DFT results

r²SCAN gives LaAg in No. 62 a shear modulus of 15 GPa and a Young's modulus of 41 GPa. r²SCAN gives MnB2 in No. 191 (spin polarisation off) a shear modulus of 116 GPa and a Young's modulus of 308 GPa. r²SCAN predicts that FeB in No. 141 has a volume of 8.2 Å³ per atom. Measurements on FeB (Pnma) find a volume of 8.23 Å³/atom (300 K, diffraction). HSEsol predicts that double perovskite Ba2MgTeO6 has a computed least direct gap of 4.29 eV, a density of 6.66 g/cm³ and an energy above competing phases of -93 meV/atom. PBE gives NaRhPtB2 in No. 43 a formation energy of -0.33 eV per atom. r²SCAN predicts that Ca2SiB2O7 in P21 has a density of 3.31 g/cm³, an energy above competing phases of 34 meV/atom and a cohesive energy of 6.47 eV/atom. r2SCAN+rVV10 predicts that MnGaI in No. 164 (remark: the magnetic order is undecided) has a largest atomic moment of 4.25 μB, a magnetisation of 0.00 T, a size of the spin polarisation at Fermi level of 0.0 % and a lead of parallel spins over the best other order of 0.0 meV per magnetic atom. derived from r2SCAN and from the RPA on formation and cohesion (on PBE's orbitals) gives B2 NiAl in No. 221 a correction by the RPA to the formation energy of 0.08 eV per atom.